First-principles data

Q: What does MS2 give for rock-salt gallium(III) nitride?
A: The atomic volume is 10 Å³ per atom.
Experimentally, GaN (P63mc) has a volume of 11.52 Å³/atom (diffraction).

Q: What does GGA-PBEsol give for a (100) surface slab of Fe4Co (about 11 Å thick ({211} on the underlying cubic axes), with Ru for the outermost Fe) (remark: doubtful)?
A: The DOS near E_F (about ±0.2 eV) is 1.114 states/eV per atom and the spin polarisation near the Fermi level is 0.73 %.

Task: estimate the r²SCAN+rVV10 result for SnPbGe2F8 in P1.
Answer: E_f -2.4 eV/atom

Q: What does GGA-PBE give for Bi_Hf in baddeleyite-type hafnia (1 in 8) (remark: doubtful)?
A: The substitution energy is 8.3 eV.

Q: What does GGA-PBE give for MnFeTa2O8 in Cm, #8?
A: The net magnetic moment μ is 0.7 μB per atom.

Task: estimate the GGA-PBE result for In substituting for Cd (site 2 of 3) in CdZnTe2 in P3m1 (8.33% In) (remark: doubtful).
Answer: net μ_spin per cell 0.343 Bohr magnetons and largest local magnetic moment (spin contribution) 0.055 Bohr magnetons

Task: estimate the r²SCAN result for an ultrathin sheet of Sn3TeSe5.
Answer: orientationally averaged effective hole mass (harmonic average) 0.400 m0

Task: estimate the GGA-PBE result for an ultrathin sheet of NbSnPtS6 in Cm, #8 (2 layers) (remark: doubtful).
Answer: work function φ 5.2 eV